Benchmark for Li2SrSnS4 (I-42m)

Lattice constant a. Calculations give 6.649 Å with DFT-PBEsol. Measurements give 6.659 Å (tetragonal).

Band gap. Calculations give 2.40 eV with DFT-PBEsol, 2.50 eV with PBE+D3, 2.46 eV with DFT-PBE, 3.88 eV with GW (G0W0@PBEsol), 3.94 eV with GW (G0W0@PBE), 2.29 eV with PBE+D3(BJ), 3.64 eV with DFT-HSE06, 2.95 eV with r²SCAN+rVV10, 3.56 eV with HSE06@PBE, 4.36 eV with DD-r²SCANH with spin-orbit coupling, 2.36 eV with optB88-vdW and 2.98 eV with DFT-r2SCAN. Measurements give 3.1 eV (powder, optical absorption edge).